Task: estimate the WC result for KYS2 (R-3m, #166) (uniaxially strained by +0.5% along [11-20]).
Answer: energy relative to the unstrained structure 0.161 meV/atom and longitudinal stress in uniaxial tension (+) or compression (−) 0.404 GPa

Task: estimate the DFT-PBE result for TiCoCu2 (P4mm, #99) (at a pressure of 1.5 GPa).
Answer: electronic density of states at the Fermi level N(EF) 0.464 states/eV per atom

Q: What does WC give for Ti3MoSi3Ge (Pmm2, #25) (biaxially strained by +2.4% in the (100) plane)?
A: The density of states within about 0.2 eV of the Fermi energy is 0.630 states/eV per atom.

Task: estimate the DFT (r2SCAN) result for AgCuPtSn (F-43m, #216).
Answer: density of states within about 0.2 eV of the Fermi energy 0.300 states/eV per atom and Fermi-surface average of vF 10.93 10⁵ m/s

Task: estimate the DFT-PBEsol result for TaNbRu2 (P4mm).
Answer: volume 15.6 Å³ per atom

Q: What does SCAN give for GeBi4Te7 (P-3m1) (remark: doubtful: it includes the strain energy of another functional's geometry)?
A: The E_f is -0.14 eV/atom.
In the lab, it shows a formation enthalpy of -191 kJ/mol.

Task: estimate the DFT (r2SCAN) result for an ultrathin sheet of WS2 (both in-plane lattice constants changed by +0.75%).
Answer: EA 4.17 eV

Q: What does DFT (LDA) give for Zr2SnC MAX phase (P63/mmc)?
A: The volume is 17.2 Å³ per atom.

Q: What does DFT (LDA) give for Ga2Ta3 (P4/mbm, #127)?
A: The E_f is -0.34 eV/atom.

Task: estimate the DFT-PBE result for brownmillerite Sr2In2O5 (uniaxially strained by -1% along [001]).
Answer: volume 16.0 Å³ per atom
Experiment gives unstrained Sr2In2O5 (Ima2) a volume of 15.46 Å³/atom (diffraction).

Task: estimate the DFT-PBEsol result for MnCoP (Pnma) (-1.5% biaxial strain in the (100) plane).
Answer: volume 10.7 Å³ per atom
As measured, unstrained MnCoP (Pnma) has a volume of 11.64 Å³/atom (diffraction).

Q: What does DFT-PBEsol give for ScNbO4 (P2_1, #4) (keeping the YNbO4 lattice)?
A: The B0 is 104 GPa.

Q: What does DFT-PBE give for Cd3Ga (R-3m, #166)?
A: The calculated density is 7.732 g/cm³ and the average nearest-neighbor distance at the 12-coordinate Ga site is 3.122 Å.

Task: estimate the revPBE result for rock-salt TiN (Fm-3m) (+0.75% uniaxial strain along [111]).
Answer: density of states within about 0.2 eV of the Fermi energy 0.410 states/eV per atom and Fermi-surface average of vF 7.179 10⁵ m/s

Q: What does DFT (LDA) give for InGaO3 (Pnma) (remark: doubtful: it includes the strain energy of another functional's geometry)?
A: The E_f is -1.98 eV/atom.

Q: What does DFT (LDA) give for ReSTe (P-6m2, #187) (remark: doubtful: it includes the strain energy of another functional's geometry)?
A: The E_f is -0.11 eV/atom.

Task: estimate the PET-MAD-S 1.6 (machine-learned potential) result for CdAlInTe4 (I-4, #82).
Answer: lowest ω_opt(Γ) (< 0 if imaginary) 49.83 cm-1

Task: estimate the GW (G0W0@PBE) result for AlYO3 (P3m1, #156).
Answer: theoretical min. direct gap 4.622 eV

Q: What does DFT (LDA) give for L12 LaSn3 (Pm-3m, #221) (uniaxially strained by +0.75% along [001])?
A: The lowest ω_opt(Γ) (< 0 if imaginary) is 49.12 cm-1.

Task: estimate the GFN1-xTB (tight binding) result for ordered Sn0.25Si1.75C (P3m1, #156).
Answer: volume 14.2 Å³ per atom

Q: What does PW91 give for Fe2Pt3Co3 (Cmmm, #65) (at a pressure of 20 GPa)?
A: The density of states within about 0.2 eV of the Fermi energy is 0.821 states/eV per atom, the spin polarisation in the vicinity of the Fermi level is -25.75 % and the maximum atom-resolved spin moment is 2.716 μB.

Q: What does HSEsol give for an ultrathin sheet of AuBr?
A: The ionization potential is 6.04 eV.

Q: What does rev-vdW-DF2 give for TiMoTe4 (P-6m2, #187)?
A: The volume is 26.1 Å³ per atom.

Task: estimate the DFT (r2SCAN) result for Si6Ge3CSn2 (Cm, #8) (biaxially strained by -1.5% in the (001) plane).
Answer: density of states within about 0.4 eV of the Fermi energy 0.101 states/eV per atom, energy relative to the unstrained structure 5.388 meV/atom and direction-averaged in-plane stress σip (positive for tension) -2.587 GPa

Q: What does PET-OMat-S+D3(BJ) (machine-learned potential) give for double perovskite Ba2CaTeO6 (at a pressure of 12 GPa)?
A: The volume is 13.8 Å³ per atom.

Q: What does DFT (r2SCAN) give for NbP (I4_1md, #109)?
A: The volume is 16.1 Å³ per atom.

Q: What does PET-OMAD-S (machine-learned potential) give for Cs3BiSbBr9 (P3m1, #156) (+2.4% strain along [1-100], no Poisson relaxation)?
A: The energy relative to the unstrained structure is 1.077 meV/atom and the longitudinal stress in uniaxial tension (+) or compression (−) is 0.361 GPa.

Q: What does rev-vdW-DF2 give for ordered Sn0.5Ge0.5Se0.5Te0.5 (Pmn2_1, #31) (uniaxially strained by +1% along [001])?
A: The lattice parameter a is 4.186 Å, the cell length b is 11.79 Å, the unit cell dimension c is 4.516 Å, the calculated density is 5.929 g/cm³, the mean nearest-neighbor separation is 2.766 Å and the shortest bond length from Sn to its first coordination sphere is 2.762 Å.

Task: estimate the rigid-ion Morse (force field) result for BaSrTi2O6 (Pm) (+3% uniaxial strain along [100]) (remark: doubtful).
Answer: volume 12.6 Å³ per atom

Task: estimate the BLYP result for LiS (P63/mmc).
Answer: directionally averaged hole effective mass (harmonic mean) 1.099 mₑ

Task: estimate the PET-OMat-S (machine-learned potential) result for 2H-SiC (P6_3mc, #186).
Answer: volume 10.5 Å³ per atom
Experimentally, it has a volume of 10.34 Å³/atom (diffraction).

Task: estimate the MACE-MPA-0+D3(BJ) (machine-learned potential) result for ordered GaTe0.375Se0.375S0.25 (P3m1, #156).
Answer: Voigt–Reuss–Hill shear modulus 18.93 GPa, E_Hill 47.64 GPa, c11 72.43 GPa, c12 22.39 GPa, c13 15.95 GPa and c33 49.06 GPa